DFT results

formula & symmetry & case & theory & calculated Eg^dir [eV] & measured \\
\hline
cubic CsCdCl3 & Pm-3m & - & DFT-PBE & 2.392 & CsCdCl3 (P63/mmc): optical gap = 4.75 eV (optical absorption) \\
SnZnS2 & P-6m2 & - & HSE06@PBE & 1.245 & - \\
CdK4P2 & R-3m, No. 166 & - & AM05 & 0.970 & - \\
ordered MoS1.5Te0.5 & P3m1, No. 156 & -0.5% strain applied along the [11-20] axis & DFT-HSE06 & 1.174 & - \\